Crystal & Symmetry & System & Theory & Mean atomic volume [Å3/atom] & experiment \\
\hline
Rb2ZrSnTe4 & C2/c & - & r2SCAN+rVV10 & 40.1 & - \\
Rb$_2$MoO$_3$(SeO$_3$) & R3m, rhombohedral & - & r2SCAN & 16.0 & Rb2MoO3(SeO3) (Pnma): volume 17.39 Å³/atom (diffraction) \\
LaInSb$_2$ (lanthanum indium antimonide) & P4/nmm, tetragonal & - & r2SCAN & 30.0 & - \\
intermetallic TmHg$_2$ & P6/mmm, hexagonal & - & r2SCAN & 23.0 & - \\
Sb$_3$AsO$_6$ & P2$_1$, monoclinic & - & r2SCAN+rVV10 & 16.2 & - \\
NaMg2F5 & Cmmm & - & r2SCAN & 11.7 & - \\
Zr3CoIr2Sn3 & P-62m & - & r2SCAN & 18.6 & - \\
ScTiN$_2$ (scandium titanium nitride) & P4/mmm, tetragonal & - & r2SCAN & 10.3 & - \\
BaHfWO$_6$ (barium hafnium tungsten oxide) & P312, trigonal & - & r2SCAN & 15.8 & - \\
KTl(CN)4 & I41/a & - & r2SCAN & 20.7 & volume 21.34 Å³/atom (295 K, diffraction) \\
Be2HfN2 & P63/mmc & - & r2SCAN & 8.4 & - \\
SrCd$_2$O$_3$ (strontium cadmium oxide) & P$\bar{3}$m1, trigonal & - & HSE06 & 14.2 & - \\
SrTa4O11 & P6322 & - & r2SCAN & 13.1 & volume 13.05 Å³/atom (295 K, diffraction) \\
CoAlV$_2$O$_8$ (cobalt aluminum vanadium oxide) & Cm, monoclinic & - & PBE & 10.9 & - \\
Rb$_3$AuHfF$_6$ (rubidium gold hafnium fluoride) & P4/mbm, tetragonal & - & r2SCAN & 22.2 & - \\
B1 BaO & - & - & HSE06 & 21.2 & - \\
RaBaCu4As4 & P4/mmm & - & r2SCAN & 21.3 & - \\
LuRu$_2$Si$_2$ (lutetium ruthenium silicide) & I4/mmm, tetragonal & - & r2SCAN & 16.1 & volume 16.06 Å³/atom (diffraction) \\
CsNaSn$_2$P$_2$ (cesium sodium tin phosphide) & P$\bar{3}$m1, trigonal & - & optB88-vdW & 29.6 & - \\
SbOBr & Cmcm, orthorhombic & - & r2SCAN+D4 & 23.5 & - \\
SrO & P63/mmc & - & r2SCAN & 17.1 & SrO (Fm-3m): volume 17.18 Å³/atom (diffraction) \\
LuMnC$_2$ (lutetium manganese carbide) & P6$_3$/mmc, hexagonal & nonmagnetic calculation & r2SCAN & 10.8 & - \\
Cs$_2$PdCl$_5$ (cesium palladium chloride) & P4/mmm, tetragonal & - & r2SCAN+rVV10 & 31.9 & - \\
Rb$_2$CuSb (rubidium copper antimonide) & Cmcm, orthorhombic & - & r2SCAN+rVV10 & 35.2 & - \\